First-principles data

Formula & Symmetry & Case & Functional & Remark & Result & measured \\
\hline
HfCO₄ & P1̄ & - & r2SCAN+rVV10 & - & formation energy -2.56 eV/atom & - \\
CrAgIn₈ & P4mm & - & r2SCAN & - & magnetic moment 0.00 μB/atom & - \\
CoFeF₆ & P1̄ & - & r2SCAN+U & - & largest atomic moment 4.08 μB; magnetisation 0.03 T; lead of parallel spins over the best other order -112 meV per magnetic atom & - \\
bismuth orthoniobate & Cc & - & HSE06 & - & calculated band gap 4.45 eV & BiNbO4 (Pnna): optical gap = 3.08 eV (at an unstated temperature, by diffuse reflectance, on a polycrystal) \\
tetragonal ZrOS & P4/nmm & - & r2SCAN & - & shear modulus 93 GPa; Young's modulus 238 GPa & - \\
Lu₄TiN₅ & I4/m & - & r2SCAN & - & density 10.95 g/cm³; energy above competing phases 69 meV/atom; cohesive energy 6.57 eV/atom; states at Fermi level 0.19 per eV per atom & - \\
Ge₃WN₄ & P6₃/mmc & - & r2SCAN & - & density 6.47 g/cm³; energy above competing phases 107 meV/atom; cohesive energy 5.00 eV/atom; states at Fermi level 0.08 per eV per atom & - \\
Mn₂Ir₃Al₂ & I4/mmm & - & r2SCAN & - & shear modulus 112 GPa; Young's modulus 282 GPa & - \\
In₁₀SnS₁₄ & Pm & - & the RPA on formation and cohesion (on r2SCAN's orbitals) & from white Sn & formation energy by the RPA -0.69 eV per atom & - \\
FeBi & P6/mmm & - & r2SCAN+rVV10 & - & magnetic moment 0.00 μB/atom & - \\
KLi₆Ni₂N₃ & P3̄m1 & - & r2SCAN & - & volume 12.5 Å³/atom & - \\
Cr₃S₄ & I4₁/amd & element: Cr & r2SCAN+U+V (U and V by linear response) & - & largest moment of an atom by r2SCAN+U+V 3.43 μB & - \\
Cu₈Cr₄Ge₃O₁₆ & P2/m & - & r2SCAN+U & - & magnetic moment 0.00 μB/atom & - \\
NaBiO₂ & Cc & - & HSE06 & - & calculated band gap 2.19 eV & - \\
RbBaNbO₄ & P2₁/c & - & r2SCAN & - & calculated band gap 5.05 eV & - \\
Ge₂Sb & R3̄m & - & r2SCAN & - & magnetic moment 0.00 μB/atom & - \\
Al3C2N & P3m1 & - & r2SCAN & - & density 2.97 g/cm³; energy above competing phases 94 meV/atom; cohesive energy 5.71 eV/atom; states at Fermi level 0.04 per eV per atom & - \\
YMgCuAs₂ & P3m1 & - & r2SCAN+rVV10 & - & volume 20.3 Å³/atom & - \\
MgAl₃O & P3̄m1 & - & r2SCAN & - & volume 14.1 Å³/atom & - \\
Cu₂Th₂O₇ & Fd3̄m & - & r2SCAN+U & - & density 8.32 g/cm³; energy above competing phases 329 meV/atom; states at Fermi level 0.02 per eV per atom & - \\
Ag2CuAsS4 & I-42m & - & r2SCAN+rVV10 & - & formation energy -0.15 eV/atom & - \\
SrCa₂In₂N₄ & P2₁/m & - & r2SCAN & - & formation energy -0.65 eV/atom & - \\
KMnC₄Sb & Immm & - & r2SCAN & - & calculated band gap 0.00 eV & - \\
CrVF₇ & P1̄ & - & r2SCAN+U+rVV10 & - & volume 11.8 Å³/atom & - \\